Computed values

## rhombohedral Co1 Ni3 O8 Sr1 (R3̄m)
PBEsol results
volume per atom: 12.1 Å3/atom

## orthorhombic Ge2 Pb1 Si5 (Pmm2), at 2 GPa
r2SCAN results
median energy of optical transitions: 3.715 eV

## rhombohedral Hg2 Se4 Te1 Zn3 (R3m)
r2SCAN results
formation energy per atom: -0.52 eV/atom

## monoclinic Ag7 Ni1 (C2/m)
r²SCAN+rVV10 results
DOS within ~0.2 eV of EF: 0.377 states/eV per atom

## Al6N3As2P (Cm)
r²SCAN-L results
theoretical E_gap: 0.00 eV

## triclinic Ba1 H1 Sb1 (P1), +1.5% biaxial strain in the (010) plane
PBEsol results
volume per atom: 28.2 Å3/atom

## Cr₂GaC MAX phase
HSE06 results
bulk elastic modulus: 227 GPa
measured: bulk modulus 188 GPa (powder, synchrotron XRD in a diamond anvil cell to 50 GPa)

## tetragonal Cu5 Pd1 (P4/mmm)
PET-OMat-S (machine-learned potential) results
shear modulus (VRH average): 42.72 GPa
Young's modulus (Voigt–Reuss–Hill average): 116.8 GPa
elastic constant C11: 198.7 GPa
elastic constant C12: 104.4 GPa
elastic constant C13: 140.8 GPa
elastic constant C33: 154.0 GPa

## tetragonal C2 Cr2 Hf3 N3 (I4mm)
MS1 results
DOS within ~0.2 eV of EF: 0.185 states/eV per atom
spin polarization near the Fermi level: 19.33 %
largest local magnetic moment (spin contribution): 2.832 μB

## orthorhombic Al3 Pt1 Y4 (Pmm2), -4.5% biaxial strain in the (010) plane
PBEsol results
theoretical E_gap: 0.00 eV

## KNaMnH6 (F-43m)
PBEsol results
formation energy per atom: -0.07 eV/atom

## monoclinic Co3 Ge4 Pd1 (C2/m)
SevenNet-0 (machine-learned potential) results
lowest zone-center optical phonon frequency (negative if imaginary): 66.09 cm⁻¹